Calculated properties

Within DFT (r2SCAN), ordered ZnS0.5Se0.5 (space group P3m1) (ε_biax = +0.5% in the (0001) plane) is found to have a V/N of 21.3 Å3/atom.
Within hybrid DFT (HSE06), PbLaO2Cl (space group I4mm) is found to have a V/N of 21.7 Å3/atom.
wolframite-type MoNiO4 (space group P2/c) (ε_biax = +1% in the (010) plane) was studied in HSE12s (remark: not the ground state), where its V/N equals 10.6 Å3/atom.
Within DFT (r2SCAN), ZnPd2Sr (space group R-3m) is found to have a V/N of 21.7 Å3/atom.
Within DFT (PBEsol), CdPb3Se3Te (space group R3m) is found to have a V/N of 27.9 Å3/atom.
Within HSE12s, ScTiN (space group P-6m2) is found to have a V/N of 13.7 Å3/atom.
Within DFT (PBEsol), ZrSiC2 (space group R3m) is found to have a V/N of 13.1 Å3/atom.
Within HISS, Ba2SnMnO6 (space group Fm-3m) (remark: not the ground state) is found to have a V/N of 12.6 Å3/atom.
Bi2Sc4AsTe (space group Cmmm) was studied in DFT (PBEsol), where its V/N equals 24.2 Å3/atom.
MgLa2Al (space group Fm-3m) was studied in hybrid DFT (HSE06), where its V/N equals 29.1 Å3/atom.
Within hybrid DFT (HSE06), Sn2AgNi2Pd (space group Cmmm) (ε_biax = +1.6% in the (100) plane) is found to have a V/N of 18.1 Å3/atom.
Within optB88-vdW+U, MnTe (space group Cmc2_1) (+0.8% [100] uniaxial strain) is found to have a V/N of 33.2 Å3/atom. In the lab, unstrained MnTe (P63/mmc) shows a volume of 25.25 Å³/atom (diffraction).
Within r²SCAN+D3(BJ), AlInTe3 (space group C2/m) is found to have a V/N of 33.5 Å3/atom.
Within GAM, W3HfB4 (space group Pmm2) is found to have a V/N of 10.6 Å3/atom.
Al3Pt4Ti (space group P4/mmm) was studied in DFT (PBEsol), where its V/N equals 14.7 Å3/atom.
Pd2ZrO6 (space group P-31m) was studied in DFT (r2SCAN), where its V/N equals 11.3 Å3/atom.
CuAg2Mg (space group I4/mmm) (ε_biax = +1.2% in the (110) plane) was studied in DFT (LDA), where its V/N equals 15.2 Å3/atom.
Within hybrid DFT (HSE06), ZnMg3Cd2S2Se4 (space group P1) is found to have a V/N of 25.4 Å3/atom.
Within HSE03, Ru2PtAl3 (space group Cmmm) (at 3 GPa) is found to have a V/N of 13.2 Å3/atom.
Ca2La2Ir (space group P4/mmm) was studied in DFT (PBEsol), where its V/N equals 35.5 Å3/atom.
wurtzite BeO (space group P6_3mc) (+1% [11-20] uniaxial strain) was studied in DFT (PBEsol), where its V/N equals 6.9 Å3/atom. When unstrained BeO (P63mc) is measured, the volume is 6.90 Å³/atom (diffraction).
Within HSEsol, Ta6CN5 (space group Amm2) is found to have a V/N of 11.2 Å3/atom.
Within hybrid DFT (HSE06), In3Sc2Au2Zn (space group P-4m2) is found to have a V/N of 20.0 Å3/atom.
Within rSCAN, Cu2BaAs2 (space group P4/mmm) is found to have a V/N of 21.1 Å3/atom.